DFT results

PbSn$_{4}$Te$_{5}$ in C2/m, #12 / HSE06 / theoretical minimum vertical band gap 0.393 eV
Hf$_{2}$WAl$_{3}$ in R$\bar{3}$m, #166, uniaxial strain ∥ [0001]: +1.5% / PET-OMAD-S (machine-learned potential) / lowest optical-branch frequency at the BZ center (negative for an imaginary mode) 91.29 cm-1
NaAgPtH$_{6}$ in P312, #149 / SevenNet-0 (machine-learned potential) (remark: without LO-TO splitting) / maximum zone-center phonon frequency (no LO-TO splitting) 2154 cm-1
Y2Si3 in Fdd2 / PBEsol / incompressibility 98 GPa
Ti2AuC in R3m / PET-OMAD-S (machine-learned potential) / incompressibility 159 GPa
V2Sn in I4/mmm, -1% biaxial strain in the (100) plane / PET-OMat-S (machine-learned potential) / lowest optical-branch frequency at the BZ center (negative for an imaginary mode) 179.5 cm-1
SrHOCl in P63mc / r²SCAN / E$_{f}$ -2.4 eV atom⁻¹
CsLiZrF$_{6}$ in P312, #149 / PBEsol / Debye temperature (elastic) 214.8 K
CsCl-type LaAg / SCAN / volume 27 Å3/atom; vs expt.: volume = 26.58 Å³/atom (diffraction)
Al$_{3}$PSb$_{2}$ in P3m1, #156, at the lattice parameters of Ga$_{3}$PSb$_{2}$ / HISS+SOC / theoretical minimum vertical band gap 1.194 eV
MgScAg$_{2}$ in Fm$\bar{3}$m, #225, at the lattice parameters of MgScCu$_{2}$ / HSEsol / D(E) averaged from about 0.2 eV below to about 0.2 eV above E$_{F}$ 0.438 states/eV per atom / ⟨v$_{F}$⟩ 7.250 10⁵ m/s
LaCuOS in P4/nmm, #129 / PBEsol / E$_{f}$ -2.1 eV atom⁻¹
Sr₂PdPtO₆ in No. 149 / r2SCAN+D3(BJ) / relative permittivity ε$_{r}$ (electronic contribution, averaged over directions) 4.645 / direction-averaged n(0) 2.155
Ga3AlNP3 in Pmm2 / r²SCAN / reciprocal of the direction-averaged inverse hole effective mass 0.294 m₀
Zr$_{3}$Mg in Pmmm, #47 / HSE06 / D(E) averaged from about 0.2 eV below to about 0.2 eV above E$_{F}$ 0.682 states/eV per atom / G$_{VRH}$ 36.64 GPa / isotropic Young's modulus in the Voigt–Reuss–Hill (VRH) scheme 93.70 GPa / ν (Hill average) 0.279 / isotropic aggregate V$_{P}$ 4.714 km s⁻¹ / polycrystalline transverse sound velocity 2.612 km s⁻¹
Nb2GaC MAX phase in P63/mmc, -0.75% biaxial strain in the (0001) plane / HISS / theoretical band gap 0.0 eV
SrSn$_{2}$Te$_{3}$ in P$\bar{3}$m1, #164 / rSCAN / reciprocal of the direction-averaged inverse hole effective mass 0.173 m₀
Ti$_{3}$C in Cmmm, #65 / WC (remark: doubtful: it includes the strain energy of another functional's geometry) / E$_{f}$ -0.4 eV atom⁻¹
CaF$_{2}$ in Fm$\bar{3}$m, #225, uniaxial strain ∥ [110]: +1.5% / WC / volume 13 Å3/atom; vs expt.: unstrained CaF2 (Fm-3m): volume = 13.59 Å³/atom (298 K, diffraction)
EuPtAgGe$_{2}$ in I$\bar{4}$m2, #119 / r²SCAN (remark: not the ground state) / incompressibility 94 GPa
Ca2ZnH3O3F3 in Cm / r²SCAN / relative permittivity ε$_{r}$ (electronic contribution, averaged over directions) 2.302 / direction-averaged n(0) 1.517
pyrite-type MgSe$_{2}$ / M08-HX / theoretical minimum vertical band gap 4.970 eV
HfPtSi in P63mc / PET-OMat-S (machine-learned potential) / G$_{VRH}$ 70.67 GPa / isotropic Young's modulus in the Voigt–Reuss–Hill (VRH) scheme 185.5 GPa / elastic constant C$_{11}$ 271.2 GPa / elastic constant C$_{12}$ 152.8 GPa / elastic constant C$_{13}$ 110.8 GPa / elastic constant C$_{33}$ 216.0 GPa
Cs2OsO2F4 in C2/m, +1.2% uniaxial strain along [001] / r²SCAN / lattice parameter a 10.64 Å / b-axis length 6.349 Å / unit-cell edge length c 5.046 Å / calculated density 5.496 g/cm^3 / mean nearest-neighbour distance 2.156 Å / shortest O nearest-neighbour distance 1.737 Å
Zr2TaCN in C2 / PBEsol / resistivity ρ at 300 K 38 micro-ohm cm
Sr$_{3}$Al$_{2}$O$_{6}$ in I4/mmm, #139, biaxially strained by -0.8% in the (001) plane / r²SCAN / lowest optical-branch frequency at the BZ center (negative for an imaginary mode) 96.00 cm-1 / mean phonon thermal conductivity κ$_{ph}$ at a temperature of 300 K 9.724 W/(m K) / basal-plane (⊥ c) lattice thermal conductivity at T = 300 K 11.16 W/(m K) / c-axis lattice thermal conductivity at 300 K 6.848 W/(m K) / average κ$_{L}$ at 300 K (isotopically pure) 9.758 W/(m K)
CoNi$_{2}$ in Fmmm, #69 / PBEsol / volume 10 Å3/atom
LaSc$_{2}$Ga$_{3}$ in P4/mmm, #123, biaxially strained by -1.6% in the (001) plane / HSE06 / D(E) averaged from about 0.2 eV below to about 0.2 eV above E$_{F}$ 0.358 states/eV per atom / strain energy E$_{s}$ 3.841 meV atom⁻¹ / mean biaxial stress (tension positive) -1.810 GPa
NbW$_{4}$Mo in C2/m, #12, uniaxial strain ∥ [010]: +1.5% / r²SCAN / lattice parameter a 9.495 Å / b-axis length 4.576 Å / unit-cell edge length c 5.476 Å / calculated density 15.75 g/cm^3 / mean nearest-neighbour distance 2.734 Å / shortest Nb nearest-neighbour distance 2.738 Å
SrAlGaB$_{2}$O$_{7}$ in R3, #146, biaxially strained by -3% in the (0001) plane / r2SCAN0 / theoretical minimum vertical band gap 7.248 eV / strain energy E$_{s}$ 14.96 meV atom⁻¹ / mean biaxial stress (tension positive) -5.683 GPa
CuCoZnGa in F$\bar{4}$3m, #216 / MS-PBEl / net spin moment 0.4 Bohr magnetons per atom
Cs$_{2}$Sr$_{2}$SbAs in P4mm, #99 / PBEsol (remark: without LO-TO splitting) / maximum zone-center phonon frequency (no LO-TO splitting) 145 cm-1